Calculated properties

Q: What does PET-MAD-S 1.6 (machine-learned potential) give for Sc8In2AlGa (space group Imm2)?
A: The bulk modulus K is 67 GPa.

Task: estimate the MGGAC result for cubic manganese hexafluorozirconate (space group #225).
Answer: magnetic moment per atom 0.63 μB/atom

Task: estimate the PBEsol result for VAg₃Te₄ (space group #215) (-2% (110) biaxial strain).
Answer: lowest q = 0 optical phonon frequency ν_opt (minus sign if imaginary) 33.82 cm-1

Task: estimate the SCAN+rVV10 result for Zn₂CdSeTe₂ (space group #3) (uniaxial [010] strain of -1.2%).
Answer: strain energy per atom 0.945 meV/atom and σ (uniaxial, tension positive) -0.830 GPa

Task: estimate the r2SCAN result for PdCo8 (space group I4/mmm) (+2% biaxial strain in the (001) plane).
Answer: density of electronic states g(E) within roughly 0.2 eV on either side of the Fermi level 0.734 states/eV per atom, degree of spin polarisation around E_F -62.85 %, largest local spin magnetic moment μ_spin 1.996 Bohr magnetons, strain energy per atom 5.290 meV/atom and mean in-plane normal stress in the tension-positive convention 3.543 GPa

Task: estimate the r2SCAN result for Al₂PdIr₂FeTi₂ (space group #115) (+1% (001) biaxial strain) (remark: without LO-TO splitting).
Answer: highest-frequency Γ mode without LO–TO splitting 361 cm-1

Q: What does mBEEF give for CdCs₂O₂ (space group #139)?
A: The cell volume per atom is 30.1 Å³/atom.

Experiment gives InTe (Fm-3m) a volume of 29.22 Å³/atom (diffraction).
Q: What does r2SCAN+D3(BJ) give for InTe (indium monotelluride) (space group #160)?
A: The cell volume per atom is 36.0 Å³/atom.

Task: estimate the PBEsol result for LaAuSbH (space group P3m1).
Answer: highest zone-center phonon frequency of the computed cell 1314 cm-1

Q: What does PET-OMAD-S (machine-learned potential) give for Al₂In₃AsN₂P₂ (space group #8)?
A: The formation energy from the elements is -0.28 eV/atom.

Q: What does r2SCAN give for ZnSiAsSb (space group Cc)?
A: The formation energy from the elements is -0.13 eV/atom.

Q: What does rVV10 give for CrCu₂Br₆ (space group #148) (in the Cu₂MoBr₆ lattice)?
A: The lowest q = 0 optical phonon frequency ν_opt (minus sign if imaginary) is 34.73 cm-1.